Computed values

| Formula | Space group | Case | measured | Method | Remark | Result |
|---|---|---|---|---|---|---|
| BaBiIO₂ | I4mm, no. 107 | - | - | DFT-r2SCAN | - | lattice parameter along the a axis 4.136 Å; lattice constant c 14.47 Å; ρ 6.777 g/cm3; mean nearest-neighbour distance 2.611 Å; d_min(Bi–first shell) 2.267 Å; longest Bi bond length in the first coordination shell 2.267 Å |
| Na₂SSe₃SnZr | Pm, no. 6 | - | - | rSCAN | doubtful: it includes the strain energy of another functional's geometry | formation enthalpy -1.27 eV/atom |
| A15 Ta3Au | Pm-3n | - | volume 17.78 Å³/atom (diffraction) | HSE12 | - | mean atomic volume 17.7 A^3/atom |
| AgAlS₂ (silver thioaluminate) | P-4m2, no. 115 | - | AgAlS2 (chalcopyrite, I-42d): band gap 3.13 eV | CAM-B3LYP | - | calculated direct band gap 5.634 eV |
| chalcopyrite silver gallium disulfide | I-42d, no. 122 | - | formation enthalpy -302.8 kJ/mol (298 K, EMF) | PET-MAD-S 1.6 (machine-learned potential) | - | formation enthalpy -0.66 eV/atom |
| Cs2TeBr4I2 | I4/mmm | - | - | DFT-HSE06 | - | isotropic aggregate VS 1.018 km s⁻¹; Debye temperature from elastic constants 96.71 K |
| Cl₂HgMn | C2/m, no. 12 | - | - | DFT-r2SCAN | - | magnetization M 0.00 μB per atom |
| AsLaS₂ | P1, no. 1 | in the ScAsS₂ lattice | - | HISS | - | calculated direct band gap 0.354 eV |